Simulation summary

ZnB2I8 (P-3m1, no. 164); HSE06@PBE; calculated minimum vertical band gap 1.117 eV
ordered Ge0.5Sn0.5Se2, free-standing 2D crystal; PBE+D3(BJ); calculated minimum vertical band gap 0.407 eV
HfGe (F-43m, no. 216), on the lattice of PbGe; HSE06 hybrid DFT; calculated minimum vertical band gap 0.993 eV
MgZn2O3 (P3m1, no. 156), +0.75% biaxial strain in the (0001) plane; HSE06@PBE; calculated minimum vertical band gap 2.998 eV; vs experiment: MgZn2O3 (alloy, P63mc): band gap = 3.99 eV (film, optical transmission)
SrTiO3 (P4mm, no. 99), at 6 GPa; DFT (PBEsol); calculated minimum vertical band gap 2.199 eV; vs experiment: SrTiO3 (perovskite, Pm-3m) at ambient pressure: smallest direct gap = 3.75 eV (ellipsometry)
Pb2SSe, sheet; DFT-LDA; calculated minimum vertical band gap 1.197 eV
Sr2ZrSnO6 (I4/m, no. 87), +0.8% uniaxial strain along [001]; LAK; calculated minimum vertical band gap 5.023 eV
KLiNb2O6 (R3m, no. 160), -0.8% biaxial strain in the (0001) plane; HSE06@PBE; calculated minimum vertical band gap 3.954 eV
ordered Mg0.5Zn0.5O (Cm, no. 8), +2.4% uniaxial strain along [010]; HSE06@PBE; calculated minimum vertical band gap 3.625 eV; vs experiment: Mg0.5Zn0.5O (alloy, P63mc): band gap = 4.5 eV (film)
Ge2SiN4 (Cc, no. 9); revPBE; calculated minimum vertical band gap 2.821 eV
antifluorite Na2Se, +2% uniaxial strain along [001]; DFT (PBEsol); calculated minimum vertical band gap 1.962 eV
wurtzite AlN (P63mc), +0.8% uniaxial strain along [11-20]; DFT (PBEsol); calculated minimum vertical band gap 4.054 eV; vs experiment: unstrained AlN (P63mc): band gap = 6.28 eV
ZnSiO3 (R32, no. 155), +1% biaxial strain in the (0001) plane; HSE06@PBE; calculated minimum vertical band gap 5.577 eV
K2PtC2 (P-3m1, no. 164), +1% uniaxial strain along [11-20]; DFT (PBE); calculated minimum vertical band gap 0.940 eV
AlAsO4 (I-4, no. 82), -3% uniaxial strain along [001], other dimensions held; HSE06@PBE; calculated minimum vertical band gap 6.474 eV
Pb2AsF (Pmn21, no. 31), on the lattice of Sn2AsF; rev-vdW-DF2 (remark: doubtful: the gap is so narrow that the bands may be crossed or inverted); calculated minimum vertical band gap 0.756 eV
ordered MoSe0.5S1.5, free-standing 2D crystal, -0.8% biaxial strain in its plane; DFT (PBEsol); calculated minimum vertical band gap 1.671 eV
Sb2SeTe2, free-standing 2D crystal, +2.4% biaxial strain in its plane; HSE06 hybrid DFT; calculated minimum vertical band gap 1.172 eV
HfPtSe4 (C2/m, no. 12), -2% biaxial strain in the (100) plane; r2SCAN+rVV10 (remark: doubtful: the gap is so narrow that the bands may be crossed or inverted); calculated minimum vertical band gap 0.574 eV
Pb2GaSbO6 (P4/mmm, no. 123), +2% biaxial strain in the (100) plane, other dimensions held; PBE0@PBE; calculated minimum vertical band gap 2.254 eV
CdZnSi2O6 (R3, no. 146); HSE06@PBE; calculated minimum vertical band gap 4.949 eV
LaLuO3 (P3m1, no. 156); revPBE; calculated minimum vertical band gap 4.415 eV; vs experiment: LaLuO3 (perovskite, Pnma): optical gap = 5.6 eV
GaBAs2 (R3m, no. 160); DFT (PBE); calculated minimum vertical band gap 0.146 eV
In3GaS4 (I422), at 0.5 GPa; PBE0@PBE; calculated minimum vertical band gap 1.268 eV